Computed values

| formula | space group | functional | cell volume per atom [A^3/atom] | measured |
|---|---|---|---|---|
| FeNi₅Si | P4/mmm | r²SCAN | 11 | - |
| defect chalcopyrite Al₂HgS₄ | - | r2SCAN+rVV10 | 22 | volume = 22.07 Å³/atom (diffraction) |
| KMoO₆Ta | Cc | r²SCAN | 16 | - |
| NaGaTe2 | P3m1 | r2SCAN+rVV10 | 31 | - |
| Nb₂O₇Sn₂ | Pbcn | HSE06 | 15 | - |
| C₂Cr₂Mn | Pnma | r²SCAN | 9 | - |
| AuTi15O32 | P-1 | r²SCAN | 11 | - |
| MnO₃Sr | Pm3̄m | r²SCAN | 11 | MnO3Sr (P63/mmc): volume = 11.64 Å³/atom (diffraction) |
| BNiV | Pnma | r²SCAN | 9 | - |
| GeSiS4 | I-4 | r2SCANh | 23 | - |
| BaTi15C12O6 | P63/mcm | r²SCAN | 11 | - |
| AsHfPt | F4̄3m | r²SCAN | 20 | - |
| AsBiO₅ | Cc | r2SCAN+rVV10 | 12 | - |
| NdSe₂Tl | R3̄m | r2SCANh | 31 | - |
| ordered Ga₀.₂₅Al₀.₇₅GeAsO₆ | Pmm2 | r2SCAN+rVV10 | 9 | - |
| MnO₆V₂ | C2/c | r2SCAN+U | 14 | MnO6V2 (C2/m): volume = 11.39 Å³/atom (diffraction) |
| Ge₂PtRh | Pmn2₁ | revTPSS | 15 | - |
| Ga4SbP3 | P63mc | r2SCAN+rVV10 | 22 | - |
| Al₆Mg₁₁O₃₂Ti₆ | R3̄m | r2SCANh | 10 | - |
| Ag5IF4 | C2/m | r²SCAN | 17 | - |
| PbPt₂Sn₃ | Pn3̄m | r²SCAN | 23 | - |
| LiTi3O4 | I4/mmm | r²SCAN | 9 | - |
| AgF₈InZr | Cc | r²SCAN | 14 | - |
| NdO₄U | I4₁/amd | r²SCAN | 13 | - |
| Pd₃Se | Cmcm | PBEsol | 16 | - |
| Ca₃CdO₄ | C2/m | HSE06 | 14 | - |
| Ba₇Nb₂O₁₂ | R32 | r²SCAN | 18 | - |
| TlIn3P4 | P-43m | r²SCAN | 26 | - |
| AgPdF6 | P-1 | r²SCAN | 13 | volume = 13.19 Å³/atom (diffraction) |
| BaSrOTe | P4/nmm | r²SCAN | 30 | - |
| Ba₃CsGe₄N₉Sc₁₂ | P4/nmm | r²SCAN | 19 | - |
| Hf₂N₃ | Ia3̄ | r²SCAN | 13 | - |